DFT results

Compound	Space group	experimental value	Method	Result
alpha-antimony(III,V) oxide	-	formation enthalpy -908 kJ/mol for Sb2O4 (orthorhombic)	revPBE	formation energy per atom -1.15 eV per atom
siderite (ferrous carbonate)	-	bulk modulus 117 GPa	PBEsol, under hydrostatic pressure	bulk modulus K 115 GPa
uranium diarsenide	P4/nmm, no. 129	volume 21.15 Å³/atom (diffraction)	vdW-DF3-opt2	atomic volume 20.9 Å3/atom
lithium azide	C2/m, no. 12	-	RPBE	aggregate shear modulus 10.7 GPa; E_iso 28.6 GPa; polycrystalline Poisson's ratio ν 0.336; C11 36.7 GPa; C12 21.2 GPa; C13 10.8 GPa